Calculated properties

Formula; Symmetry; System; measured; Method; Remark; Result
orthorhombic Co6Zn3Si2Ge; Cmmm; -; -; r2SCAN; -; volume per atom 11 Å³ per atom
2H-WS2; P6_3/mmc; +3% [11-20] uniaxial strain, lateral dimensions fixed; -; rev-vdW-DF2; -; "strain energy Es 10.98 meV/atom; applied uniaxial stress (σ > 0 for tension) 6.458 GPa"
Al6As5Sb; P3m1; -; -; r2SCAN; without LO-TO splitting; highest-frequency Γ mode without LO–TO splitting 389 cm-1
cubic KNa2P; Fm-3m; -; -; TASK; -; effective mass of electrons 0.26 mₑ
CaSbO2Cl; P21/m; -; -; HSE06+BSE; -; "binding energy E_bind of the lowest momentum-direct exciton 0.735 eV; spectral position of the lowest-energy bright exciton 4.247 eV; RI at 589 nm (incl. excitons) 2.136"
rhombohedral Sr2BiNbO6; R-3; -; -; r2SCAN; -; mh* (harmonic average over directions) 0.437 mₑ
hexagonal BaIr3B2; P6/mmm; -; -; HSE06; -; computed energy band gap 0.0 eV
tetragonal VTaAl6; P4/mmm; -; -; HSE06; -; computed energy band gap 0.0 eV
monoclinic CoAlSi; P2_1/m; -; -; PBEsol; without LO-TO splitting; highest-frequency Γ mode without LO–TO splitting 459 cm-1
tetragonal ZnIn2; I4/mcm; -; -; PBEsol; -; density of states within about 0.2 eV of the Fermi energy 0.372 states/eV per atom
SrFeF6; R-3; -; -; CHGNet 0.3.0 (machine-learned potential); -; volume per atom 16 Å³ per atom
tetragonal YAlN2; I-42d; -; -; HSE06; -; computed energy band gap 4.0 eV
tetragonal Y2TiNbSi2; P-4m2; -; -; PBEsol; -; bulk modulus K 102 GPa
orthorhombic RuPt; Pmmn; -; -; PBEsol; -; "a-axis length 2.710 Å; b-axis length 3.813 Å; cell parameter along the c axis 5.482 Å; density ρ 17.37 g/cm³; average nearest-neighbor distance 2.640 Å"
tetragonal Cd5Ag; P4/mmm; -; -; optPBE-vdW; -; density of states within about 0.2 eV of the Fermi energy 0.417 states/eV per atom
monoclinic In3GaP3As; Cm; -; -; r2SCAN; without LO-TO splitting; highest-frequency Γ mode without LO–TO splitting 350 cm-1
BTeF; P3m1; -; -; PET-MAD-S 1.6+D3(BJ) (machine-learned potential); -; "lowest zone-centre optic mode frequency (negative when imaginary) 197.2 cm-1; mean κ_lat (T = 300 K) 14.55 W/mK; phonon thermal conductivity perpendicular to the c-axis at 300 K 20.79 W/mK; κL,c(300 K) 2.061 W/mK; lattice thermal conductivity (κxx + κyy + κzz)/3 at 300 K with one isotope per element 15.11 W/mK"
trigonal WMo2Se2Te4; P3m1; -2% (0001) biaxial strain; -; optB88-vdW; -; "strain energy Es 10.92 meV/atom; average of the two in-plane principal stresses (tension taken as positive) -3.436 GPa"
TaIr4Al5; P4/mmm; -; -; PBEsol; without LO-TO splitting; highest-frequency Γ mode without LO–TO splitting 444 cm-1
trigonal CsNaCd2As2; P-3m1; -; -; HSE06; -; E_form -0.4 eV per atom
hexagonal TiAg3; P6_3/mmc; biaxially strained by +2% in the (0001) plane, cell otherwise fixed; -; PBEsol+DMFT; -; computed energy band gap 0.0 eV
WC-type MoP; -; -3% (11-20) biaxial strain; unstrained MoP (P-6m2): band gap = 0 eV (a metal, no gap); HSE03; -; computed energy band gap 0.0 eV
Fe2P-type Pd2Ge; -; under +1.8% shear between [0001] and [11-20]; -; SevenNet-l3i5 (machine-learned potential); without LO-TO splitting; highest-frequency Γ mode without LO–TO splitting 214 cm-1
tetragonal Nb2TaMo3; P4mm; -; -; PBEsol; -; E_form -0.1 eV per atom
ScAu4In; Cmmm; -; -; WC; -; density of states within about 0.2 eV of the Fermi energy 0.350 states/eV per atom
W3TaSi8; P4/mmm; -; -; r2SCAN; -; density of states within about 0.4 eV of the Fermi energy 0.169 states/eV per atom
tetragonal Ag2HgSnSe4; I-42m; -; Ag2HgSnSe4 (Pmn21): volume = 27.13 Å³/atom (diffraction); r2SCAN; -; volume per atom 28 Å³ per atom
monoclinic WNbGeSi3; Cm; -; -; r2SCAN; -; mean bond length between the Nb site and its 10 nearest neighbours 2.698 Å
hexagonal Ti2Te; P6_3/mmc; -; -; r²SCAN+SOC; -; volume per atom 20 Å³ per atom
orthorhombic InGa2B2As5; Imm2; -; -; r²SCAN+D3(BJ)-ATM; -; "mh* (harmonic average over directions) 0.142 mₑ; excess enthalpy over a mechanical mixture of Imm2 InGa4As5 and Imm2 InB4As5 68.21 meV/atom"
trigonal Li2TiN2; P-3m1; [1-100] axis strained uniaxially by +2.4%; -; r2SCAN; -; "a-axis length 3.117 Å; cell parameter along the c axis 5.341 Å; density ρ 3.365 g/cm³; average nearest-neighbor distance 1.995 Å; d_min(Ti–first shell) 2.101 Å; largest Ti–ligand distance in the first coordination shell 2.145 Å"
tetragonal FeCuP; P4/nmm; -; -; HSE06; -; bulk modulus K 173 GPa